Computed values

Q: What does r²SCAN give for Ir3Au in R-3m (-1% biaxial strain in the (0001) plane)?
A: The calculated E_g is 0.0 eV.

Q: What does WC give for RbNa2BN2 in I4/mmm?
A: The calculated E_g is 2.0 eV.

Q: What does HSEsol give for HgZnSn2As4 in I-4 (on the lattice of HgZnSn2Sb4)?
A: The calculated E_g is 0.0 eV.

Q: What does r²SCAN+rVV10 give for Cu2AlInSe4 in I-4?
A: The calculated E_g is 0.7 eV.

Task: estimate the r²SCAN result for GaAl3N4 in Amm2 (+2% uniaxial strain along [100]).
Answer: calculated E_g 3.8 eV
In the lab, Al0.75Ga0.25N (alloy, wurtzite, P63mc) shows a band gap of 5.25 eV (film, 300 K, deep-UV photoluminescence).

Q: What does HSE give for Ca2CdZnSe2S2 in C2?
A: The calculated E_g is 2.8 eV.

Task: estimate the HSE result for In6NP4As in R3 (-1% biaxial strain in the (0001) plane).
Answer: calculated E_g 0.5 eV

Q: What does PBEsol+SOC give for ZnAu2GeS2Se2 in C2?
A: The calculated E_g is 0.5 eV.

Q: What does r²SCAN give for CrSnO2 in P63/mmc (-0.75% biaxial strain in the (11-20) plane)?
A: The calculated E_g is 0.0 eV.

Q: What does HSE03 give for In2PBi in R3m?
A: The calculated E_g is 0.0 eV.

Task: estimate the HSE result for SnPb2ZnSeTe3 in Pm.
Answer: calculated E_g 0.7 eV

Q: What does DFT-LDA give for Li3GaP2O8 in C2/m?
A: The calculated E_g is 4.3 eV.

Q: What does HSE give for ZnCd3Te4 in P3m1?
A: The calculated E_g is 1.6 eV.

Q: What does B3LYP give for CdHgZn2Se4 in P3m1?
A: The calculated E_g is 1.3 eV.

Task: estimate the r²SCAN result for ScRuCo2C in P4/mmm (-2% biaxial strain in the (001) plane).
Answer: calculated E_g 0.0 eV

Q: What does HSE give for NiCu5 in C2/m?
A: The calculated E_g is 0.0 eV.

Task: estimate the GGA-PBEsol result for TiTa3Nb2C6 in P3m1.
Answer: calculated E_g 0.0 eV

Task: estimate the optB88-vdW result for skutterudite IrSb3 (-0.8% biaxial strain in the (111) plane) (remark: doubtful: the gap is so narrow that the bands may be crossed or inverted).
Answer: calculated E_g 0.1 eV

Q: What does r²SCAN+D4 give for SrAu3 in R-3m?
A: The calculated E_g is 0.0 eV.

Q: What does HSE give for Pr2Mn4Si3Ge in Amm2?
A: The calculated E_g is 0.0 eV.

Task: estimate the N12-SX result for MgTlAs in P4/nmm.
Answer: calculated E_g 0.2 eV

Task: estimate the HSE result for Mg3CdO4 in Cmmm.
Answer: calculated E_g 4.0 eV

Q: What does PBE0 give for GaAl3AsSb3 in Amm2?
A: The calculated E_g is 1.2 eV.

Task: estimate the HISS result for BiIn3S2Te4 in R3m.
Answer: calculated E_g 0.3 eV